According to PET-OMat-S+D3(BJ) (machine-learned potential), C6H6BIO2 (P-1) has a volume of 12 Å³/atom. When it is measured, the volume is 12.37 Å³/atom (193 K, diffraction). According to rev-vdW-DF2, MoNbS4 (R3m) has a volume of 18 Å³/atom. At the r2SCAN level, H4MnO2Cl2 (C2/m) (+3% strain applied along the [001] axis) (remark: not the ground state) shows a volume of 13 Å³/atom. Experiment gives unstrained H4MnO2Cl2 (C2/m) a volume of 13.22 Å³/atom (diffraction). According to PBEsol, HfSc3N4 (Cmmm) (-3% strain applied along the [001] axis) has a volume of 11 Å³/atom. At the PBEsol level, MoP2 (C2/m) (-2.4% uniaxial strain along [001]) shows a volume of 14 Å³/atom. At the r2SCAN level, BiPtTlO6 (P312) shows a volume of 13 Å³/atom. According to rev-vdW-DF2, AuYSTe (R-3m) has a volume of 27 Å³/atom. At the SevenNet-l3i5 (machine-learned potential) level, AlScBa3O6 (Cmmm) shows a volume of 16 Å³/atom.